Calculated properties

tetragonal sodium tetrafluoroaurate (#123) | r2SCAN+rVV10 (remark: doubtful: it includes the strain energy of another functional's geometry) | enthalpy of formation: -1.53 eV/atom
tetragonal V2Ir (#139) | PET-OMat-S (machine-learned potential) | c44: 102.1 GPa | ν_VRH: 0.347 | longitudinal sound speed in the polycrystalline material: 5.275 km/s | isotropic aggregate VS: 2.554 km/s | Debye temperature from elastic constants: 357.4 K
hexagonal UReB3 (#194) | MACE-MPA-0 (machine-learned potential) | cell volume per atom: 11.5 Å³/atom [experimental value: volume = 11.40 Å³/atom (diffraction)]
PtNiF2 (R-3m), +2.4% biaxial strain in the (0001) plane | r2SCAN+rVV10 | lattice parameter a: 2.814 Å | c-axis lattice parameter: 25.45 Å | density ρ: 8.326 g cm⁻³ | average nearest-neighbor distance: 2.180 Å | minimum first-shell coordination distance d_min of F: 1.968 Å | first-shell F bond distance (max.): 1.968 Å
cubic Cs2KAsF6 (#225) | vdW-DF3-opt1 | cell volume per atom: 19.2 Å³/atom
rhombohedral SnGe8C (#160) | r²SCAN | enthalpy of formation: 0.33 eV/atom
orthorhombic Cd4HgS4Te (#44) | GGA-PBEsol | cell volume per atom: 26.7 Å³/atom
BiGa2AlN4 (I-4) | r2SCAN-L | conduction-band effective mass: 0.57 m_0